r2SCAN meta-GGA predicts that SbFeO3 (space group R3m) (+1.5% axial strain along [0001] at fixed cross-section) has an electron band mass of 2.94 m₀. PBE+D3(BJ) gives TaMoS3Se (space group P3m1) a cell volume per atom of 18.7 A^3/atom. PBE+D4 gives Ga4AlAsPSb3 (space group Cm) ([001] axis strained uniaxially by +1.5%) (remark: doubtful: it includes the strain energy of another functional's geometry) a strain energy of 4.791 meV atom⁻¹. PBE+D3(BJ) predicts that Mo4SSe7 (space group Pm) (+3% biaxial strain in the (001) plane) has an electron band mass of 0.69 m₀. LAK gives HfSiO4 (space group Cmmm) an enthalpy of formation of -3.20 eV/atom. Experimentally, HfSiO4 (I41/amd) has a formation enthalpy of -2050 kJ/mol (powder, 298 K, drop solution calorimetry). GFN1-xTB (tight binding) gives InGaPAs (space group P-4m2) a cell volume per atom of 24.5 A^3/atom. r2SCAN meta-GGA gives In6Se7 (space group P21/m) a minimum distance from Se to its nearest neighbors of 2.654 Å and a longest Se–neighbour distance in the first coordination sphere of 3.155 Å. DFT (PBEsol) gives CeNiSn (space group P63/mmc) an a-axis length of 4.441 Å, a unit-cell edge length c of 7.406 Å, a crystallographic density Dx of 8.335 g/cm³, a mean distance to the closest neighbouring atom of 2.764 Å and a shortest distance between tin and a neighbouring atom of 2.564 Å. DFT-LDA gives MgSnGe2N4 (space group Cm) a hole eff. mass (directional harmonic avg.) of 0.785 m₀. GLLB-SC predicts that tetragonal PbTiO3 (remark: doubtful) has an electron band mass of 1.12 m₀. GLLB-SC predicts that ScAlO3 (space group R32) (remark: doubtful) has a hole eff. mass (directional harmonic avg.) of 1.419 m₀. HSE06 hybrid DFT gives Mg2HfGeO6 (space group R3) a computed Eg (direct) of 5.519 eV.